B3N2P [P3m1, #156], S substituting for N (S_N) (site 2 of 2), sublattice concentration 1/8 by MACE-MPA-0 (machine-learned potential) => substitution energy 1.9 eV
SnSi3 [Fmm2] by DFT-r2SCAN => volume 25 Å³ per atom
ZnMgSe2(11-20) surface [R3m, #160], 6.1 Å thick by WC => ionization energy 5.9 eV
CuSi2P3(11-20) surface [P3m1, #156], 7.5 Å thick by DFT-PBE => density of states within about 0.2 eV of the Fermi level 0.495 states/eV per atom
Ga2CaGeTe [P63mc, #186] by DFT-PBE => bulk modulus 39 GPa
HfSnGeSiO8 [C2] by DFT-PBEsol (remark: doubtful) => hole mass (harmonic mean over directions) 5.774 m_e
SrBaH3NSe6 [P-62c, #190] by vdW-DF-cx (remark: doubtful: it includes the strain energy of another functional's geometry) => energy of mixing from Ba2H3NSe6 and Sr2H3NSe6 in the P-62m structure 5.239 meV/atom
BP [Fmm2], sheet, 5 layers by r2SCAN+rVV10 => ionization energy 5.4 eV
Bi3SbSe2Te4, sheet by DFT-PBE (remark: doubtful) => electron affinity 4.7 eV
MnAs [Pnma] by rev-vdW-DF2 => density of states within about 0.2 eV of the Fermi level 0.557 states/eV per atom, spin polarisation near the Fermi level -45.95 %, largest spin moment on one atom 1.673 μB; vs measured: MnAs (NiAs type, P63/mmc): ordered moment = 3.4 μB (for Mn)
Co6WTa [P-6m2, #187], Ni substituting for Co (Ni_Co) (site 2 of 2), 8.33% Ni doping, +0.75% biaxial strain in the (0001) plane by DFT (LDA) => lattice constant a 5.070 Å, lattice constant c 4.022 Å, mean distance from the doped site to its 12 nearest neighbours 2.508 Å, change in volume per atom 0.163 %
Co3PtPd2O6, slab model of the (100) surface, ~13 Å thick, indexed on the ordered crystal's axes by DFT-PBE => density of states within about 0.2 eV of the Fermi level 0.447 states/eV per atom
TaGeSi [P3212, #153], Al substituting for Si (Al_Si), x_Al = 16.7% by DFT-PBEsol => density of states within about 0.4 eV of the Fermi level 0.299 states/eV per atom
2H-tungsten(IV) selenide, Te substituting for Se (Te_Se), sublattice concentration 1/16 by r2SCANh => computed widest gap near the Fermi level 1.444 eV, computed gap between filled and empty levels 1.444 eV; vs measured: undoped WSe2 (2H, P63/mmc): band gap = 1.3 eV (time-resolved ARPES)
W3TaSe4Te4 [P3m1, #156], neutral vacant Se site (Va_Se) (site 3 of 4), 36-atom supercell, elemental reference states by rVV10 => formation energy 3.0 eV
In2TeSe, free-standing 2D crystal by DFT-PBE => lattice constant a 4.219 Å, height between the outermost atoms 5.473 Å
Ga2Sc8InYN12 [C2/m, #12] by PET-MAD-S 1.6 (machine-learned potential) => formation energy -1.6 eV per atom
MoSeTe [P63mc, #186], free-standing 2D crystal, 4 monolayers by MACE-MPA-0+D3(BJ) (machine-learned potential) => cleavage energy 0.6 J/m²
NiCuTe2, slab model of the (10-10) surface, ~7 Å thick by DFT-PBE => density of states within about 0.2 eV of the Fermi level 0.853 states/eV per atom
In4Ga2As5Sb [P3m1] by PET-OMat-S (machine-learned potential) => formation energy -0.2 eV per atom
PdSr2O3 [Immm, #71], neutral interstitial Sr (Sr_i), 30-atom supercell, elemental reference states by optB86b-vdW (remark: doubtful: it includes the strain energy of another functional's geometry) => formation energy 2.1 eV
CdHgSe2(11-20) surface [P3m1, #156], 4.4 Å thick by HSEsol => ionization energy 6.3 eV
Al3NP2(11-20) surface [P3m1, #156], 7.2 Å thick by PBE+D3(BJ) => electron affinity 4.1 eV
LiCoAs [P4/nmm] by DFT (LDA) => density of states within about 0.2 eV of the Fermi level 0.745 states/eV per atom